1. Bi1 Fe1 O2 S1 in P4mm, no. 99: DFT (PBE) (remark: not the ground state) atomic volume 16.9 Å³/atom
2. Ag2 Co5 Cu1 in P3m1, no. 156: DFT (PBEsol) atomic volume 12.2 Å³/atom
3. klockmannite CuSe in P63/mmc, +1.2% biaxial strain in the (0001) plane: PET-OMAD-S (machine-learned potential) atomic volume 19.7 Å³/atom; vs expt.: unstrained CuSe (P63/mmc): volume 19.31 Å³/atom (diffraction)
4. ordered LiFeP$_{0.5}$As$_{0.5}$ in P4mm, no. 99: SevenNet-0 (machine-learned potential) atomic volume 14.5 Å³/atom
5. MgCoO2 in R-3m: PET-OMat-S (machine-learned potential) atomic volume 9.7 Å³/atom
6. HfSi3C4 in P3m1: MACE-MPA-0 (machine-learned potential) atomic volume 12.0 Å³/atom
7. ordered In$_{0.6}$Ga$_{0.4}$As$_{0.4}$Sb$_{0.6}$ in Cm, no. 8, [100] axis strained uniaxially by +1.5%: DFT (PBEsol) atomic volume 29.7 Å³/atom
8. KLaHf2O6 in Amm2: DFT (PBEsol) atomic volume 13.6 Å³/atom